Computed values

Formula	Symmetry	Case	Functional	Remark	Result	experiment
Pd2Hg	Cmmm	-	r²SCAN+rVV10	-	net magnetic moment μ 0.00 μ_B/atom	-
iron copper germanide (Fe$_{2}$CuGe)	F$\bar{4}$3m, no. 216	-	DFT (r2SCAN)	-	largest atomic magnetic moment 2.82 Bohr magnetons; magnetization 0.00 T; absolute spin polarisation at the Fermi level 0.0 %; magnetic energy difference ΔE = E$_{other}$ − E$_{FM}$ (lowest-energy other order) -14 meV per magnetic atom	-
NaBeF$_{3}$ (sodium trifluoroberyllate)	P2$_{1}$, no. 4	-	DFT (r2SCAN)	-	E$_{form}$ -3.31 eV per atom	-
RbGeCl$_{3}$ (rubidium germanium chloride)	P2$_{1}$3, no. 198	-	DFT (r2SCAN)	-	E$_{form}$ -1.47 eV per atom	-
cubic Laves phase MgZn$_{2}$	-	-	DFT (r2SCAN)	-	solar absorptance of a flat surface 22 %; plasmonic quality factor −ε$_{1}$/ε$_{2}$ at 250 nm 3.32; R(250 nm) 82 %; daylight transmittance at a film thickness of 10 nm 9 %; polarization contrast in reflectance at 250 nm 0 points	-
Ag2MoO3(TeO3)	R3	-	at 0 K, r²SCAN	-	maximum clamped Pockels coefficient r^S 10.41 pm/V; constant-strain EO figure of merit n³r in the most favorable direction 128.1 pm/V; largest clamped electro-optic figure of merit n³r/ε with ε along the field 7.72 pm/V	-
HfTiCCl2	P21/m	-	DFT-PBEsol	-	net magnetic moment μ 0.00 μ_B/atom	-
SnSbTe	P4/nmm, no. 129	-	DFT (r2SCAN)	-	solar absorptance of a flat surface 26 %; plasmonic quality factor −ε$_{1}$/ε$_{2}$ at 633 nm 0.82; R(633 nm) 78 %; daylight transmittance at a film thickness of 10 nm 13 %; polarization contrast in reflectance at 633 nm 1 points; mean imaginary relative permittivity ε″ due to interband transitions in the 800–2500 nm range 57.8	-
LiGeBO$_{4}$	I$\bar{4}$, no. 82	-	hybrid DFT (HSE06)	-	E$_{form}$ -2.18 eV per atom	-
PbBi$_{2}$OS$_{3}$	P4/nmm, no. 129	-	r²SCAN+rVV10	-	m$_{h}$* along the heaviest direction 34.1 m_e; separation ΔE between the top valence band and the next lower band at the hole band edge 0.20 eV; smallest splitting between the lowest and next conduction bands near the conduction band minimum 0.00 eV; minimum splitting between the top two valence bands near the VBM 0.00 eV	-
sodium cadmium antimonide (NaCdSb)	Pnma, no. 62	temperature: 300, doping: 20	DFT (r2SCAN)	-	theoretical E$_{g}$ with SOC (negative values indicate band overlap) 0.23 eV	-
La2NiGe	Amm2	-	DFT (r2SCAN)	-	atomic volume 25.4 Å^3/atom	-
sodium beryllium arsenide (NaBeAs)	P$\bar{6}$m2, no. 187	-	r²SCAN+rVV10	-	atomic volume 18.8 Å^3/atom	NaBeAs (P63/mmc): volume 18.85 Å³/atom (diffraction)
strontium thallium germanide (Sr$_{5}$TlGe$_{2}$)	I4/mcm, no. 140	-	DFT (r2SCAN)	-	atomic volume 35.1 Å^3/atom	-
hafnium tantalum boride (HfTaB$_{4}$)	Immm, no. 71	wavelength: 633, thickness: 10	PBEsol, for the best-conducting or the mean polarisation	above a zero of ε1 at 2.69 eV that is too damped to count	lowest plasmon energy for the most conductive or the average polarisation 22.76 eV	-
spinel MgRh$_{2}$O$_{4}$	Fd$\bar{3}$m, no. 227	temperature: 300	Boltzmann equation in PET-MAD, on a structure that the potential relaxed and DFT didn't	-	off-diagonal share of the lattice thermal conductivity at 300 K in an MLIP-based BTE calculation 1 %; four-phonon scattering fraction for heat-carrying phonons at 300 K (BTE, MLIP) 5 %; MFP below which phonons contribute 50% of κ$_{lat}$ at 300 K (ML potential, BTE) 173.1 nm	-
ε-Fe2N	P-31m	-	r²SCAN, from the Fermi surface	-	directionally averaged Drude plasma energy 2.69 eV	-
potassium niobium molybdenum sulfide (K$_{2}$NbMo$_{5}$S$_{6}$)	Pm, no. 6	-	r²SCAN+rVV10	-	ratio of the largest to the intermediate principal plasma frequency 11.0	-
SrAg2Si2	I4/mmm	-	PBEsol, Reuss's bound at 300 K	-	bulk modulus in the Reuss approximation at 300 K calculated with the PBEsol functional 78 GPa	-
Pd4HgPb7	P-43m	-	DFT (r2SCAN)	-	theoretical electronic band gap 0.00 eV	-
lead hafnium titanium oxide (Pb$_{2}$HfTiO$_{6}$)	I4mm, no. 107	-	hybrid DFT (HSE06)	-	theoretical smallest direct gap 3.90 eV; ρ$_{calc}$ 9.14 g cm⁻³; energy above the lowest-energy combination of other phases 40 meV per atom	-
calcium copper phosphide (CaCuP)	P6$_{3}$/mmc, no. 194	-	a calculation of effective masses (r²SCAN on HSE06's structure, without spin-orbit coupling)	-	averaged hole mass from the r2SCAN meta-GGA 0.22 m_e; DOS effective mass of electrons m$_{de}$ 2.79 m_e; minimum directional electron effective mass 0.80 m_e; electron effective mass in the heaviest direction 0.81 m_e; energy separation to the next conduction band at the CBM 0.26 eV; hole DOS mass 0.43 m_e	CaCuP (P63/mmc): hole mass 0.44 m_e (film)
NH$_{4}$GeI$_{3}$	R3m, no. 160	-	DD-r²SCANH with spin-orbit coupling	-	theoretical electronic band gap 1.12 eV	-
LiGe$_{2}$N$_{3}$	Cmc2$_{1}$, no. 36	-	DFT (r2SCAN)	-	static ε$_{r}$ 9.1	-